Compound	Space group	Case	lab value	Method	Remark	Result
GaAsO4	Cmmm	-	-	PET-OMAD-S (machine-learned potential)	-	incompressibility 193 GPa
Cd2Be2S3Se	Amm2	-	-	r²SCAN	-	static dielectric constant 9
Cs6OTe2	P-3m1	-	-	GGA-PBEsol	doubtful: two programs disagree under PBEsol	hole effective mass (harmonic mean over directions) 1.159 m0
CaBi2O6 (calcium bismuth oxide)	P-31m	-	-	LDA	-	heat of formation -1.6 eV/atom
Ba5Se4Te	Immm	-	-	GGA-PBEsol	-	heat of formation -2.0 eV/atom
Ge2STeSe2	Cm	-	-	PET-MAD-S 1.6+D3(BJ) (machine-learned potential)	-	frequency of the highest optical mode at Γ in the computed cell 395.6 cm-1
Ba2SbCl	R-3m	-	-	GGA-PBEsol	-	electron effective mass m* 0.39 m0
CaRhN	P4/mmm	-	-	PBEsol+DMFT	-	theoretical band gap Eg 0.0 eV
In3AlN3P	Cm	-	-	optB86b-vdW	doubtful: it includes the strain energy of another functional's geometry	heat of formation -0.3 eV/atom
Ba2Lu2O5 (barium lutetium oxide)	P4/mmm	P = 12 GPa	-	GGA-PBEsol	-	theoretical band gap Eg 1.8 eV
AgCuAl2S4 (silver copper aluminum sulfide)	I-4	-	-	HSE	-	theoretical band gap Eg 3.0 eV
TaTiSi4	Amm2	on the lattice of ZrTiSi4	-	HSE	-	theoretical band gap Eg 0.0 eV
Hf2GaN (hafnium gallium nitride)	R3m	-	-	optB88-vdW	-	atomic volume 16 A^3/atom
SrPbO2 (strontium lead oxide)	Pmmn	-	-	LDA	-	theoretical band gap Eg 1.2 eV
intermetallic FeNi7	Fm-3m	-	-	GGA-PBEsol	without LO-TO splitting	maximum zone-center phonon frequency (no LO-TO splitting) 312 cm-1
TaCr2N (tantalum chromium nitride)	Cmmm	-	-	GGA-PBEsol	-	softest optical mode frequency at q = 0 (negative if unstable) 152.4 cm-1
Cu2TeBr6	R-3	-1.2% strain applied along the [1-100] axis	-	rev-vdW-DF2	-	theoretical minimum direct band gap 0.977 eV
K3ScNb2O8	P-3m1	-	-	r²SCAN+D3(BJ)-ATM	-	electron effective mass m* 1.04 m0
Al3InNP2As	Pm	-	-	GFN1-xTB (tight binding)	-	atomic volume 20 A^3/atom
3C-SiC	F-43m	+1.5% biaxial strain in the (110) plane	unstrained SiC (β (cubic, diamond-type), F-43m): band gap = 2.2 eV	HSEsol	-	theoretical band gap Eg 2.0 eV
rhombohedral graphite (C)	-	biaxially strained by -3.6% in the (0001) plane	-	rev-vdW-DF2	-	strain energy 97.96 meV atom⁻¹; average in-plane stress (tensile positive) -53.96 GPa
K2CdGeSe4	I-4	-	-	DD-RSH-CAM	-	theoretical band gap Eg 3.2 eV
K2TaNbO6 (potassium tantalum niobium oxide)	Imm2	biaxially strained by +2% in the (010) plane	-	optB86b-vdW	-	theoretical minimum direct band gap 2.392 eV
half-Heusler LiZnAs	-	+1% strain applied along the [110] axis	unstrained LiZnAs (F-43m): band gap = 1.51 eV (300 K, optical absorption edge)	HSE	-	theoretical minimum direct band gap 1.554 eV